First-principles data

B1WC run on SiGe (P4₁22) finished: atomic volume = 21.0 Å³/atom
SCAN+rVV10 run on Ag₃BiSe₄ (I-42m) (remark: doubtful: it includes the strain energy of another functional's geometry) finished: formation energy = -0.03 eV atom⁻¹
PBEsol run on TlAlF₆ (R-3) finished: C33 = 85.16 GPa, C44 = 49.45 GPa, longitudinal wave speed cL in a polycrystal = 3.526 km s⁻¹, polycrystalline transverse sound velocity = 2.248 km s⁻¹, elastic-constant Debye temperature TD = 313.3 K
PBEsol run on SrMg₂As₂O₈ (P-3) (remark: without LO-TO splitting) finished: highest optical phonon frequency at Γ = 993 cm-1
PET-OMAD-S (machine-learned potential) run on In₄GaAs₄P (R3m) finished: atomic volume = 26.6 Å³/atom
r2SCAN+D3(BJ) run on Zr4N4BrClI2 (Aem2) finished: conduction-band effective mass = 0.49 mₑ
SevenNet-l3i5+D3(BJ) (machine-learned potential) run on BaCaPb (Pnma), -1.5% biaxial strain in the (100) plane finished: atomic volume = 37.5 Å³/atom
r2SCAN run on Y₄Hf₃Zr₃O₁₈ (Cm), 2.5 GPa finished: atomic volume = 13.9 Å³/atom
mBEEF run on Na₂InBiI₆ (R3), -1% (0001) biaxial strain finished: conduction-band effective mass = 0.78 mₑ
PBEsol run on ZrFeRhIn (F-43m) finished: C44 = 97.18 GPa, Poisson's ratio (Voigt–Reuss–Hill average) = 0.294, longitudinal wave speed cL in a polycrystal = 5.581 km s⁻¹, polycrystalline transverse sound velocity = 3.014 km s⁻¹, elastic-constant Debye temperature TD = 400.0 K
WC run on LuFeSi (Pnma) finished: average DOS within approximately ±0.4 eV of the Fermi level = 1.022 states/eV per atom
HSE06 run on Cd5Se4Te (R3m) finished: computed lowest direct band-gap energy E_dir = 0.899 eV; vs measured: CdSe0.8Te0.2 (alloy, P63mc): band gap = 1.56 eV (film, optical absorption)